r2SCAN meta-GGA gives cubic Pt2MnGa intermetallic (space group No. 225) (on the lattice of Co2MnGa) a net magnetization of 0.99 μB per atom.

rVV10 gives rhombohedral TiAlI6 (titanium aluminum iodide) (space group No. 146) (on the lattice of TiCrI6) a net magnetization of 0.12 μB per atom.

DFT-LDA gives monoclinic VOCl (space group No. 13) a net magnetization of 0.00 μB per atom.

DFT-LDA gives Heusler SnCo2Ti a net magnetization of 0.43 μB per atom. Measurements on it find a net moment of 0.492 μB/atom (at 5 K, by SQUID magnetometry, on a polycrystal).

DFT (PBE) gives trigonal HfZrTi2Cr8 intermetallic (space group No. 156) (on the lattice of HfZrTi2W8) (remark: doubtful) a net magnetization of 0.05 μB per atom.

DFT (PBEsol) predicts that LiMnO2 (space group Pmmn) (+1% biaxial strain in the (010) plane) has a net magnetization of 0.00 μB per atom.

DFT (PBE) gives orthorhombic IrCo3 intermetallic (space group No. 36) (+1.6% biaxial strain in the (001) plane) a net magnetization of 1.36 μB per atom.

HSEsol gives NbWTiVO8 (space group Cm) a net magnetization of 0.13 μB per atom.

DFT (PBE) gives CaCu5-type LaCo5 (space group P6/mmm) (at 12 GPa) a net magnetization of 1.12 μB per atom. In the lab, LaCo5 (CaCu5 type, P6/mmm) at ambient pressure shows a saturation moment per atom of 1.18 μB.

DFT (PBE) gives CrMoCN (space group R3m) a net magnetization of 0.31 μB per atom.

LDA (VWN) predicts that tetragonal CaMnBi2 intermetallic (space group No. 129) has a net magnetization of 0.00 μB per atom.

DFT (PBE) predicts that cubic NbRu2Mn intermetallic (space group No. 225) has a net magnetization of 1.03 μB per atom.

mBJ gives monoclinic NaCrO2 (sodium chromium oxide) (space group No. 12) (+3% biaxial strain in the (001) plane, other dimensions held) a net magnetization of 0.00 μB per atom.

r2SCAN meta-GGA predicts that orthorhombic FeAuSi2 (iron gold silicide) (space group No. 31) has a net magnetization of 0.25 μB per atom.

DFT (PBE) gives Ta3Mn2C (space group P4132) a net magnetization of 0.00 μB per atom.

DFT (PBE) gives Cs2Mn3N2Se (space group P6/mmm) (remark: not the ground state) a net magnetization of 1.72 μB per atom.